B20 CoSi [P213] | DFT (PBE) (remark: doubtful: it includes the strain energy of another functional's geometry) | E_form: -0.58 eV per atom; vs experiment: formation enthalpy = -24 kcal/mol, or -0.52 eV/atom (FeSi type)
InBPAs [P3m1] | DFT (PBE) (remark: doubtful: it includes the strain energy of another functional's geometry) | E_form: 0.16 eV per atom
Ga6N2As3Sb [Cm] | DFT (r2SCAN) (remark: doubtful: it includes the strain energy of another functional's geometry) | E_form: -0.14 eV per atom
In₂La₆CO [P4/mmm] | DFT (PBEsol) (remark: doubtful: it includes the strain energy of another functional's geometry) | E_form: -0.90 eV per atom
ferroelectric lithium tantalate [R3c] | r²SCAN+rVV10 | E_form: -2.98 eV per atom; vs experiment: formation enthalpy = -1416 kJ/mol (rhombohedral, powder, 298 K, oxide melt solution calorimetry with thermochemical cycle)
Li2O [Fm-3m] | DFT (PBEsol) (remark: doubtful: it includes the strain energy of another functional's geometry) | E_form: -1.87 eV per atom; vs experiment: formation enthalpy = -142.4 kcal/mol (fluorite type, 298 K)
titania [Pnma] | DFT (PBEsol) | E_form: -3.10 eV per atom; vs experiment: TiO2 (tetragonal (γ)): formation enthalpy = -944 kJ/mol (298 K)
rock-salt barium sulphide [Fm3̄m] | PBE+D3(BJ) | E_form: -2.24 eV per atom; vs experiment: formation enthalpy = -111.2 kcal/mol (291 K)
zirconium triselenide [P2₁/m], 2D slab, number of layers: 1 | DFT (r2SCAN) (remark: doubtful: it includes the strain energy of another functional's geometry) | E_form: -1.22 eV per atom
In3Ga3P3Sb2As [Cm] | optB88-vdW (remark: doubtful: it includes the strain energy of another functional's geometry) | E_form: -0.16 eV per atom
NiCoSi₂ [P2₁] | DFT (LDA) (remark: doubtful: it includes the strain energy of another functional's geometry) | E_form: -0.65 eV per atom
HfGeSi₄N₈ [Pm] | DFT (PBE) (remark: doubtful: it includes the strain energy of another functional's geometry) | E_form: -0.91 eV per atom
In₂GaB₅N₈ [Pm] | DFT (PBEsol) | E_form: -0.44 eV per atom
Al3GaP4 [P-43m] | PBEsol+D3(BJ) | E_form: -0.46 eV per atom
Li6SbAs [Amm2] | DFT (r2SCAN) | E_form: -0.77 eV per atom
B2 RuTi [Pm3̄m] | DFT (PBEsol) (remark: doubtful: it includes the strain energy of another functional's geometry) | E_form: -0.73 eV per atom; vs experiment: formation enthalpy = -154 kJ/mol, or -0.7981 eV/atom (calorimetry)